Computed values

PBE+U run on Cu3 Gd1 In3 [Pmmn] finished: magnetization M = 0.00 μ_B/atom
DFT (PBEsol) run on NiV2 [Fm-3m] finished: D(E) averaged from about 0.2 eV below to about 0.2 eV above E_F = 1.795 states/eV per atom
DFT-LDA run on C2 Mo1 Si1 [P3m1] (remark: without LO-TO splitting) finished: maximum zone-center phonon frequency (no LO-TO splitting) = 790 cm^-1
DFT-LDA run on Hf3VCN3 [Amm2], spins ferromagnetic finished: D(E) averaged from about 0.4 eV below to about 0.4 eV above E_F = 0.416 states/eV per atom, DOS spin polarization near E_F = 1.48 %, maximum site-projected spin moment = 0.127 Bohr magnetons
DFT (PBEsol) run on La6ZnSiC2 [P4/mmm] finished: calculated energy gap = 0.00 eV
PET-OMat-S (machine-learned potential) run on cubic BAs, -2.4% biaxial strain in the (001) plane finished: volume = 13.5 Å³ per atom; vs lab value: unstrained BAs (F-43m): volume = 13.63 Å³/atom (diffraction)
HSE06@PBE run on ordered In₀.₅Al₀.₅Sb [R3m], +1.5% biaxial strain in the (0001) plane finished: calculated energy gap = 0.93 eV
HSE06 hybrid DFT run on Br3 O1 Pa1 [C2/m], +3.6% shear strain between [100] and [010] finished: calculated lowest direct band-gap energy E_dir = 3.144 eV
HSEsol run on ordered Hf₀.₂₅Zr₀.₂₅Ti₀.₅Se₂ [Pmm2], +5.4% shear strain between [100] and [010] finished: calculated energy gap = 0.43 eV
CHGNet 0.3.0 (machine-learned potential) run on La2 Ni1 O6 Ti1 [P4/mmm] (remark: without LO-TO splitting) finished: maximum zone-center phonon frequency (no LO-TO splitting) = 636 cm^-1
DFT (PBEsol) run on Co1 F4 Mn1 [Cmmm], +0.8% uniaxial strain along [100] finished: largest F–ligand distance in the first coordination shell = 2.106 angstrom, average strain perpendicular to the loading direction = -0.190 %
PET-OMat-S (machine-learned potential) run on Zr3VB4 [Pm] (remark: without LO-TO splitting) finished: maximum zone-center phonon frequency (no LO-TO splitting) = 752 cm^-1